AgZn2InTe4 [I-42m] / r2SCAN / phononic thermal conductivity κph parallel to the crystallographic a axis at room temperature from the BTE at the r2SCAN level 3.87 W/(m·K) / component of the lattice thermal conductivity tensor along b at room temperature (DFT-r2SCAN, BTE) 3.87 W/(m·K) / κL along c at room temperature (r2SCAN-BTE) 3.63 W/(m·K) / κ-weighted median phonon MFP (r2SCAN, BTE, 300 K) 108.9 nm / direction-averaged phonon thermal conductivity of the isotopically pure crystal at room temperature from the Boltzmann transport equation with r2SCAN 3.82 W/(m·K) / proportion of heat-carrying phonon scattering due to four-phonon interactions in an r2SCAN BTE calculation at room temperature 21.0 %
ZnIn2GeP4 [I-42m] / r2SCAN+rVV10 / phononic thermal conductivity κph parallel to the crystallographic a axis at room temperature from the BTE at the r2SCAN level 29.44 W/(m·K) / component of the lattice thermal conductivity tensor along b at room temperature (DFT-r2SCAN, BTE) 29.44 W/(m·K) / κL along c at room temperature (r2SCAN-BTE) 28.17 W/(m·K) / κ-weighted median phonon MFP (r2SCAN, BTE, 300 K) 341.4 nm / direction-averaged phonon thermal conductivity of the isotopically pure crystal at room temperature from the Boltzmann transport equation with r2SCAN 29.98 W/(m·K) / proportion of heat-carrying phonon scattering due to four-phonon interactions in an r2SCAN BTE calculation at room temperature 14.8 %
In2SnS [I-42d] / r2SCAN+rVV10 (remark: without scattering by electrons) / phononic thermal conductivity κph parallel to the crystallographic a axis at room temperature from the BTE at the r2SCAN level 4.41 W/(m·K) / component of the lattice thermal conductivity tensor along b at room temperature (DFT-r2SCAN, BTE) 4.41 W/(m·K) / κL along c at room temperature (r2SCAN-BTE) 4.13 W/(m·K) / direction-averaged phonon thermal conductivity of the isotopically pure crystal at room temperature from the Boltzmann transport equation with r2SCAN 4.35 W/(m·K) / lattice contribution to the thermal conductivity at room temperature, maximized over direction (Boltzmann equation, r2SCAN functional) 4.41 W/(m·K)
BeHgSi2As4 [I-4] / r2SCAN / phononic thermal conductivity κph parallel to the crystallographic a axis at room temperature from the BTE at the r2SCAN level 9.78 W/(m·K) / component of the lattice thermal conductivity tensor along b at room temperature (DFT-r2SCAN, BTE) 9.78 W/(m·K) / κL along c at room temperature (r2SCAN-BTE) 7.67 W/(m·K) / κ-weighted median phonon MFP (r2SCAN, BTE, 300 K) 203.7 nm / direction-averaged phonon thermal conductivity of the isotopically pure crystal at room temperature from the Boltzmann transport equation with r2SCAN 9.13 W/(m·K) / proportion of heat-carrying phonon scattering due to four-phonon interactions in an r2SCAN BTE calculation at room temperature 12.5 %
α-Si3N4 [P31c] / r2SCAN / phononic thermal conductivity κph parallel to the crystallographic a axis at room temperature from the BTE at the r2SCAN level 139.78 W/(m·K) / component of the lattice thermal conductivity tensor along b at room temperature (DFT-r2SCAN, BTE) 139.78 W/(m·K) / κL along c at room temperature (r2SCAN-BTE) 183.27 W/(m·K) / κ-weighted median phonon MFP (r2SCAN, BTE, 300 K) 666.0 nm / direction-averaged phonon thermal conductivity of the isotopically pure crystal at room temperature from the Boltzmann transport equation with r2SCAN 158.26 W/(m·K) / proportion of heat-carrying phonon scattering due to four-phonon interactions in an r2SCAN BTE calculation at room temperature 1.4 %; vs measured: thermal conductivity 59 W/(m K) (300 K)
BaCa2O3 [P-3m1] / r2SCAN / phononic thermal conductivity κph parallel to the crystallographic a axis at room temperature from the BTE at the r2SCAN level 4.32 W/(m·K) / component of the lattice thermal conductivity tensor along b at room temperature (DFT-r2SCAN, BTE) 4.32 W/(m·K) / κL along c at room temperature (r2SCAN-BTE) 3.28 W/(m·K) / κ-weighted median phonon MFP (r2SCAN, BTE, 300 K) 9.5 nm / direction-averaged phonon thermal conductivity of the isotopically pure crystal at room temperature from the Boltzmann transport equation with r2SCAN 3.99 W/(m·K) / proportion of heat-carrying phonon scattering due to four-phonon interactions in an r2SCAN BTE calculation at room temperature 9.8 %
MgCdS2 [P-4m2] / r2SCAN / phononic thermal conductivity κph parallel to the crystallographic a axis at room temperature from the BTE at the r2SCAN level 13.14 W/(m·K) / component of the lattice thermal conductivity tensor along b at room temperature (DFT-r2SCAN, BTE) 13.14 W/(m·K) / κL along c at room temperature (r2SCAN-BTE) 9.76 W/(m·K) / κ-weighted median phonon MFP (r2SCAN, BTE, 300 K) 96.7 nm / direction-averaged phonon thermal conductivity of the isotopically pure crystal at room temperature from the Boltzmann transport equation with r2SCAN 12.41 W/(m·K) / proportion of heat-carrying phonon scattering due to four-phonon interactions in an r2SCAN BTE calculation at room temperature 13.9 %
SiTe [Cmc21] / r2SCAN+rVV10 / phononic thermal conductivity κph parallel to the crystallographic a axis at room temperature from the BTE at the r2SCAN level 13.23 W/(m·K) / component of the lattice thermal conductivity tensor along b at room temperature (DFT-r2SCAN, BTE) 1.57 W/(m·K) / κL along c at room temperature (r2SCAN-BTE) 13.85 W/(m·K) / κ-weighted median phonon MFP (r2SCAN, BTE, 300 K) 27.7 nm / direction-averaged phonon thermal conductivity of the isotopically pure crystal at room temperature from the Boltzmann transport equation with r2SCAN 10.06 W/(m·K) / proportion of heat-carrying phonon scattering due to four-phonon interactions in an r2SCAN BTE calculation at room temperature 9.8 %
Hf(CN2)2 [Pbcn] / r2SCAN / phononic thermal conductivity κph parallel to the crystallographic a axis at room temperature from the BTE at the r2SCAN level 2.77 W/(m·K) / component of the lattice thermal conductivity tensor along b at room temperature (DFT-r2SCAN, BTE) 1.41 W/(m·K) / κL along c at room temperature (r2SCAN-BTE) 1.53 W/(m·K) / κ-weighted median phonon MFP (r2SCAN, BTE, 300 K) 13.6 nm / direction-averaged phonon thermal conductivity of the isotopically pure crystal at room temperature from the Boltzmann transport equation with r2SCAN 1.91 W/(m·K) / proportion of heat-carrying phonon scattering due to four-phonon interactions in an r2SCAN BTE calculation at room temperature 37.3 %
MgHfO3 [R3c] / r2SCAN / phononic thermal conductivity κph parallel to the crystallographic a axis at room temperature from the BTE at the r2SCAN level 11.34 W/(m·K) / component of the lattice thermal conductivity tensor along b at room temperature (DFT-r2SCAN, BTE) 11.34 W/(m·K) / κL along c at room temperature (r2SCAN-BTE) 13.55 W/(m·K) / κ-weighted median phonon MFP (r2SCAN, BTE, 300 K) 71.6 nm / direction-averaged phonon thermal conductivity of the isotopically pure crystal at room temperature from the Boltzmann transport equation with r2SCAN 12.17 W/(m·K) / proportion of heat-carrying phonon scattering due to four-phonon interactions in an r2SCAN BTE calculation at room temperature 4.0 %
ZnBeTe2 [P-4m2] / r2SCAN / phononic thermal conductivity κph parallel to the crystallographic a axis at room temperature from the BTE at the r2SCAN level 21.24 W/(m·K) / component of the lattice thermal conductivity tensor along b at room temperature (DFT-r2SCAN, BTE) 21.24 W/(m·K) / κL along c at room temperature (r2SCAN-BTE) 17.65 W/(m·K) / κ-weighted median phonon MFP (r2SCAN, BTE, 300 K) 109.3 nm / direction-averaged phonon thermal conductivity of the isotopically pure crystal at room temperature from the Boltzmann transport equation with r2SCAN 21.99 W/(m·K) / proportion of heat-carrying phonon scattering due to four-phonon interactions in an r2SCAN BTE calculation at room temperature 11.1 %
BaIn4Se7 [Pmn21] / r2SCAN+rVV10 / phononic thermal conductivity κph parallel to the crystallographic a axis at room temperature from the BTE at the r2SCAN level 0.34 W/(m·K) / component of the lattice thermal conductivity tensor along b at room temperature (DFT-r2SCAN, BTE) 0.47 W/(m·K) / κL along c at room temperature (r2SCAN-BTE) 0.45 W/(m·K) / κ-weighted median phonon MFP (r2SCAN, BTE, 300 K) 6.3 nm / direction-averaged phonon thermal conductivity of the isotopically pure crystal at room temperature from the Boltzmann transport equation with r2SCAN 0.43 W/(m·K) / proportion of heat-carrying phonon scattering due to four-phonon interactions in an r2SCAN BTE calculation at room temperature 22.7 %